At the PBEsol+D3(BJ) level, AlLaSe2 in Cm (remark: doubtful: it includes the strain energy of another functional's geometry) shows an energy of formation of -1.39 eV per atom. At the PBEsol level, CoFeSc2 in P4/mmm shows an energy of formation of -0.21 eV per atom. At the PBEsol level, PdTiGe in P-6m2 shows an energy of formation of -0.71 eV per atom. At the PBEsol level, In3Ag4Y2 in P-3m1 shows an energy of formation of -0.34 eV per atom. According to SevenNet-0 (machine-learned potential), Ge2O3 in Pnma (remark: doubtful: it includes the strain energy of another functional's geometry) has an energy of formation of -1.37 eV per atom. According to MACE-MPA-0 (machine-learned potential), Sn3HfTeS7 in Pm (remark: doubtful: it includes the strain energy of another functional's geometry) has an energy of formation of -0.61 eV per atom. At the PBEsol level, RhRb3H6 in Fm-3m shows an energy of formation of -0.35 eV per atom. At the PBEsol level, VTaTi2N2 in P4mm shows an energy of formation of -1.27 eV per atom. According to rVV10, Pb2SrBr6 in R-3m has an energy of formation of -1.58 eV per atom. At the LDA level, C10H12As2O8S2 in P-1 (remark: doubtful: it includes the strain energy of another functional's geometry) shows an energy of formation of -0.47 eV per atom. At the PBEsol level, BaPd3Ge in I4mm shows an energy of formation of -0.59 eV per atom. According to r2SCAN, Mn2Pd5Sb in I4/mmm (remark: not the ground state) has an energy of formation of -0.44 eV per atom. According to PBEsol, ordered Ca2Sn0.75Ge0.25P2 in P1 has an energy of formation of -0.84 eV per atom. According to RPA@r2SCAN, IrTaTi2 in Ama2 has an energy of formation of -0.53 eV per atom. At the r2SCAN+rVV10 level, Re2SSeTe2 in P3m1 shows an energy of formation of 0.00 eV per atom. According to WC, MgCaGe2P4 in I-4 (remark: doubtful: it includes the strain energy of another functional's geometry) has an energy of formation of -0.37 eV per atom. According to PBEsol, In4HgP4Se in R3m has an energy of formation of -0.21 eV per atom. According to MACE-MPA-0+D3(BJ) (machine-learned potential), NdHI2 in R3m (remark: not the ground state) has an energy of formation of -1.55 eV per atom. At the r2SCAN level, InZrCu4 in F-43m shows an energy of formation of -0.16 eV per atom. At the r2SCAN level, Ge3Si2 in Imma shows an energy of formation of 0.01 eV per atom. At the WC level, Au2Rh2Sr4CN in I4/mmm shows an energy of formation of -0.60 eV per atom. At the r2SCAN+SOC level, Sr2Pd4As3Sb in P-4m2 shows an energy of formation of -0.81 eV per atom. At the PBEsol level, InAl4P4Sb in Imm2 shows an energy of formation of -0.38 eV per atom. According to PBEsol, PtCo in P4/nmm has an energy of formation of -0.04 eV per atom. When PtCo (P4/mmm) is measured, the formation enthalpy is -25 kJ/mol (thermochemical compilation). At the LDA level, AlAuPdHf in F-43m shows an energy of formation of -0.71 eV per atom. At the PBEsol level, SnHgCs2S4 in C2 shows an energy of formation of -0.77 eV per atom. At the MACE-MPA-0 (machine-learned potential) level, Sc2ZrPd in P4/mmm shows an energy of formation of -0.44 eV per atom. According to r2SCAN+SOC, Pd2CuSn4 in R-3m (remark: doubtful: it includes the strain energy of another functional's geometry) has an energy of formation of -0.27 eV per atom. At the PBEsol level, Pb3Ge2Sn in I-4m2 shows an energy of formation of 0.24 eV per atom. According to WC, CdAgSbSe2 in P21/m (remark: doubtful: it includes the strain energy of another functional's geometry) has an energy of formation of -0.09 eV per atom. According to PBEsol, PtSbSe in Pmn21 has an energy of formation of -0.43 eV per atom. At the PBEsol level, Ba2YLuAu2Te6 in C2/m shows an energy of formation of -1.22 eV per atom.